Computed values

At the r²SCAN level, anhydrite (calcium sulfate) (-1.6% [100] uniaxial strain) shows a volume of 12.6 Å³/atom. As measured, unstrained CaSO4 (Cmcm) has a volume of 12.76 Å³/atom (diffraction).
At the AM05 level, La₂GaGe (Fm-3m) shows a volume of 26.0 Å³/atom.
At the r²SCAN level, Ti3Sn (Pm-3m) (+0.5% uniaxial strain along [111]) shows a volume of 18.0 Å³/atom.
According to HISS, CuCdGaS₃ (Cm) has a calculated smallest valence-to-conduction band gap at the same k-point of 2.029 eV.
At the r2SCAN+D3(BJ) level, In₄SOTe₄ (Imm2) shows an electron band mass of 0.26 m₀.
According to GGA-PBEsol, V₂CSn (P6₃/mmc) (fixed V₂CGe cell) has a phonon resistivity ρ_ph perpendicular to c at T = 300 K of 14.74 micro-ohm cm, a phonon-limited electrical resistivity ρ_c at 300 K of 25.82 micro-ohm cm, an electron-phonon mass enhancement parameter λ of 0.348 and a 300 K electron mean free path of 6.483 nm.
At the r²SCAN level, SiO2 (Pna21) (remark: without LO-TO splitting) shows a top zone-centre optical mode of 1202 cm⁻¹. Measurements on SiO2 (P42/mnm) find a highest zone-centre phonon of 966.2 cm⁻¹ (Raman).
According to HSE, Ti₃GaC₂ MAX phase has a formation energy per atom of -0.98 eV/atom.
At the rVV10 level, ZnI2 (P-3m1) (on the lattice of ZnAt2) shows a wavenumber of the lowest-lying optical phonon at the Brillouin zone centre (negative if imaginary) of 40.25 cm⁻¹.
At the PET-MAD-S 1.6 (machine-learned potential) level, ZrTaAlC (Cm) shows a G_VRH of 90.97 GPa, an E_VRH of 224.1 GPa, a Γ-point frequency of the computational cell's topmost phonon branch of 629.9 cm⁻¹, a Zr₂AlC–Ta₂AlC mixing energy (R3m endmembers as reference) of 23.92 meV atom⁻¹, a Poisson's ratio (Hill) of 0.232 and a speed of sound (longitudinal, polycrystalline) of 5.620 km s⁻¹.
According to PET-OMat-S (machine-learned potential), ScPtNiSn (F-43m) (remark: without LO-TO splitting) has a top zone-centre optical mode of 215 cm⁻¹.
According to HISS, BeZn₄S₄Te (R3m) (-3.6% [11-20] uniaxial strain, lateral dimensions fixed) has a calculated band-gap energy of 1.37 eV.
According to r2SCAN+SOC, wurtzite indium antimonide (P6₃mc) has a volume of 35.2 Å³/atom. When InSb (F-43m) is measured, the volume is 33.98 Å³/atom (diffraction).
According to r²SCAN, InNbO₄ (indium niobate) (P2/c) (shear strain of +4.5% between the [100] and [010] directions) has a calculated smallest valence-to-conduction band gap at the same k-point of 3.947 eV.
According to r²SCAN, Hf2ZnGa (Fm-3m) has a density of states within about 0.2 eV of the Fermi energy of 0.732 states/eV per atom, an average band velocity magnitude at E_F of 4.113 10⁵ m/s, an intraband plasma frequency ω_p (isotropic average) of 4.971 eV and a direction-averaged ρλ of 10.41 10⁻¹⁶ Ω m².
According to mBEEF, Ca4HgO5 (I4/m) has a volume of 14.4 Å³/atom.
According to GGA-PBEsol, Sc3As2 (R-3m) (remark: without LO-TO splitting) has a top zone-centre optical mode of 263 cm⁻¹.
At the r2SCAN+SOC level, In₅NP₂As₂ (R3m) (biaxially strained by -0.8% in the (0001) plane) shows a volume of 24.4 Å³/atom.
According to GGA-PBEsol, InAl₂B₂N₅ (Imm2) has a static dielectric constant κ of 13.6.
According to r²SCAN, Mg2ZnCd2S5 (Imm2) has a volume of 23.0 Å³/atom.
According to DFT-LDA, KInO₂ (P6₃/mmc) has a K_0 of 108 GPa.
According to HSE, Fe₂PdPt (I-4m2) (remark: doubtful: this method may have relaxed the cell to another structure than the given one) has a volume of 14.4 Å³/atom.
According to GGA-PBEsol, CaCuO2 (P4/mmm) (-1.5% uniaxial strain along [110]) (remark: without LO-TO splitting) has a top zone-centre optical mode of 623 cm⁻¹. When CaCuO2 (infinite-layer, P4/mmm) is measured, the highest zone-centre phonon is 573 cm⁻¹ (film, 300 K, infrared reflectivity).
According to r2SCANh, Ca2LaFeO6 (Fm-3m) (remark: not the ground state) has a net spin moment of 0.30 μ_B/atom.